First-principles data

According to DFT-r2SCAN, HfSiC2 (space group P3m1) (+0.5% uniaxial strain along [0001]) has a lattice constant a of 3.360 Å, a c-axis length of 5.365 Å, a mass per unit volume of 7.301 g/cc, a mean nearest-neighbor separation of 1.948 Å, a shortest bond length from Hf to its first coordination sphere of 2.079 Å and a distance from Hf to its farthest first-shell neighbor of 2.235 Å. According to OFR2, TiVGe (space group I4/mmm, tetragonal) (+0.5% [100] uniaxial strain) has a density of electronic states g(E) within roughly 0.2 eV on either side of the Fermi level of 0.553 states/eV per atom. According to EAM (force field), Ti3MoWAl (space group I4/mmm, tetragonal) (remark: doubtful: it relaxed to a cell whose proportions differ from the given one's by over 8%) has an isotropic aggregate V_S of 2.773 km/s and an elastic Debye temperature θ_D of 360.3 K. At the rMS-RPBEl level, NbAuPd (space group Cmme, orthorhombic) shows a calculated band gap of 0.00 eV. According to DFT-HSE06, Pb3Si2C3 (space group Fmm2, orthorhombic) has an enthalpy of formation of 0.86 eV/atom. According to DFT-PBEsol, AuNi2In (space group I-4m2, tetragonal) has a direction-averaged ρλ of 9.975 10⁻¹⁶ Ω m², a bulk resistivity × MFP, basal plane of 12.85 10⁻¹⁶ Ω m², a (ρλ)_c of 6.894 10⁻¹⁶ Ω m² and a Poisson's ratio from the Hill-averaged bulk and shear moduli of 0.386. At the DFT-r2SCAN level, MgHg3S2Te2 (space group Pm, monoclinic) (+0.8% isotropic strain within the (001) plane) shows a cell volume per atom of 30.1 Å³ per atom. According to DFT-r2SCAN, Zn5S2Se2Te (space group R3m, rhombohedral) has a cell volume per atom of 22.5 Å³ per atom. According to PBE0, Ca2AlNO2 (space group Cmc21) has a calculated E_g^dir of 4.310 eV. According to DFT-r2SCAN, orthorhombic LaGaO3 (space group Pnma) (+3.6% shear strain between [100] and [010]) (remark: doubtful) has a calculated E_g^dir of 4.452 eV. Experimentally, unstrained LaGaO3 (Pnma) has a band gap of 4.4 eV. According to DFT-PBEsol, HfWTi2C4 (space group R3m) (on the lattice of TaWTi2C4) (remark: without LO-TO splitting) has a highest-frequency Γ mode without LO–TO splitting of 746 1/cm. According to HSE06+BSE, LiMgSeCl (space group R3m) has an exciton binding energy (lowest direct state) of 0.538 eV, a photon energy of the first optically allowed exciton resonance of 3.599 eV and a BSE refractive index at 589 nm of 2.086. At the DFT-HSE06 level, ZrPtSe2Te2 (space group C2/m, monoclinic) shows a density of electronic states g(E) within roughly 0.4 eV on either side of the Fermi level of 0.158 states/eV per atom. At the TM level, Ag3WO3F3 (space group R3, rhombohedral) shows an average electron effective mass of 0.59 m₀. At the AM05 level, Y6Zn2AlIn3 (space group I4mm) shows a density of electronic states g(E) within roughly 0.4 eV on either side of the Fermi level of 0.633 states/eV per atom. According to revTPSS, ZrTi2Ru3 (space group P4/mmm, tetragonal) has a density of electronic states g(E) within roughly 0.2 eV on either side of the Fermi level of 0.264 states/eV per atom. According to M08-HX, InGa3PAs3 (space group Pmm2, orthorhombic) has a calculated band gap of 3.71 eV. According to DFT-HSE06, orthorhombic tridymite (SiO2) (space group C2221, orthorhombic) (-0.5% isotropic strain within the (001) plane) has a calculated E_g^dir of 7.437 eV. When unstrained SiO2 (P42/mnm) is measured, the optical gap is 8.75 eV (single crystal, 290 K, optical absorption threshold). According to DFT-r2SCAN, Ti2CuAl3 (space group Cmmm, orthorhombic) has an electron-phonon mass enhancement parameter λ of 0.192 and a 300 K electron mean free path of 10.35 nm. According to r2SCAN+SOC, TaVSi2As2 (space group P4mm, tetragonal) has an enthalpy of formation of -0.50 eV/atom. According to DFT-HSE06, GaBNP (space group Pmc21, orthorhombic) (-1.2% [100] uniaxial strain) has a calculated E_g^dir of 1.496 eV. According to DFT-r2SCAN, LuCuSi (space group P63mc, hexagonal) (+3% isotropic strain within the (0001) plane) has a softest optical mode frequency at q = 0 (negative if unstable) of 97.73 1/cm. According to DFT-PBEsol, Li3H2F (space group P-3m1) has an elastic stiffness c13 of 10.91 GPa, an elastic stiffness c33 of 116.5 GPa, an elastic stiffness c44 of 41.16 GPa, a Poisson's ratio from the Hill-averaged bulk and shear moduli of 0.130, a longitudinal wave velocity of the polycrystalline aggregate of 8.618 km/s and an isotropic aggregate V_S of 5.622 km/s. According to MS-PBEl, NbMo5 (space group P4/mmm, tetragonal) has a density of electronic states g(E) within roughly 0.2 eV on either side of the Fermi level of 0.554 states/eV per atom.